Crystal; Space group; System; lab value; Functional; Remark; Cell volume per atom [Å3/atom]
Zr3SSe3Te2; P3m1; -; -; vdW-DF-cx; -; 25.6
D019 V3Sn; -; -; volume = 15.99 Å³/atom (diffraction); r2SCAN meta-GGA; -; 15.4
rhombohedral Ta4HfSSe9; R3m, #160; -; -; rVV10; -; 23.1
tetragonal W5Ge3; I4/mcm, #140; -3% biaxial strain in the (001) plane; -; GGA-PBEsol; -; 14.6
orthorhombic WTi2Si3; Amm2, #38; -; -; GGA-PBEsol; -; 14.1
rhombohedral MgZnSSe; R3m, #160; -1% biaxial strain in the (10-10) plane; -; GGA-PBEsol; -; 22.3
rhombohedral CdZn3S3Te; R3m, #160; -; -; Stillinger-Weber (force field); -; 23.2
orthorhombic Cu4Hg2SnGeSe8; Amm2, #38; -; -; MACE-MPA-0 (machine-learned potential); -; 24.8
LaAl2Si2; P-3m1; -; -; BEEF-vdW; -; 21.8
monoclinic Fe2Pt; C2/m, #12; at 6 GPa; -; GGA-PBEsol; -; 12.5
rhombohedral CuPtO3; R-3, #148; -; -; MACE-MPA-0 (machine-learned potential); -; 11.2
hexagonal UIr6Ge6; P6/mmm, #191; -; -; HSE06 hybrid DFT; not the ground state; 15.9
tetragonal RhPd4Zn5; P4/mmm, #123; +3% uniaxial strain along [001]; -; MACE-MPA-0 (machine-learned potential); -; 14.3
rhombohedral Sc2TiInO6; R3, #146; -; -; r2SCAN meta-GGA; -; 11.8
orthorhombic Ca4MgTe4S; Immm, #71; -; -; GGA-PBEsol; -; 28.5
triclinic MgY2Zn2Cd2; P-1, #2; P-1 order with 43% unlike pairs; -; PET-OMat-S (machine-learned potential); -; 22.6
cubic TaO2; Fm-3m, #225; -; TaO2 (I41/a): volume = 11.31 Å³/atom (diffraction); r2SCAN meta-GGA; -; 10.2
hexagonal Sb3Se4; P63/m, #176; -; -; GGA-PBEsol; -; 26.8
Pt2NiZn; I4/mmm; no spin; -; r2SCAN meta-GGA; -; 13.6
tetragonal In2AsP; P4/mmm, #123; -; -; BEEF-vdW; -; 23.1
SnPb7Se4Te4; Pm; -; -; GFN1-xTB (tight binding); -; 27.3
tetragonal Cs2GeI4; I4/mmm, #139; -; -; PET-OMAD-S (machine-learned potential); -; 45.2
AgCdGaTe3; P1; Cm order with 71% unlike pairs; -; HSE06 hybrid DFT; -; 32.4
Mg2SiGeO6; P1; +0.75% uniaxial strain along [001]; -; rigid-ion Morse (force field); doubtful: it relaxed to a cell whose proportions differ from the given one's by over 8%; 10.5
trigonal Pb3Mg3SSe5; P3m1, #156; -; -; HSE06 hybrid DFT; -; 24.3
Gd2S3-type Y2O3; -; at 5 GPa; Y2O3 (Ia-3) at ambient pressure: volume = 14.91 Å³/atom (diffraction); HSE06 hybrid DFT; -; 12.3
orthorhombic LiAgIn2Se4; Aem2, #39; -; -; r2SCAN meta-GGA; -; 27.4
tetragonal Ta2Ag9Ni; I4/mmm, #139; I4/mmm order with 56% unlike pairs; -; GGA-PBEsol; -; 16.4
rhombohedral Ir2Pt5Ge3Si5; R3m, #160; -; -; r2SCAN meta-GGA; -; 17.2
monoclinic AgSbS16F6; C2/c, #15; at 0.5 GPa; AgSbS16F6 (C2/c) at ambient pressure: volume = 21.92 Å³/atom (diffraction); HSE06+D3(BJ); -; 20.5
rhombohedral MnIr2Sn4; R-3m, #166; -; -; r2SCAN meta-GGA; "not the ground state; doubtful: it relaxed to a cell whose proportions differ from the given one's by over 8%"; 19.8
tetragonal WMo8; I4/mmm, #139; -; -; EAM (force field); -; 15.7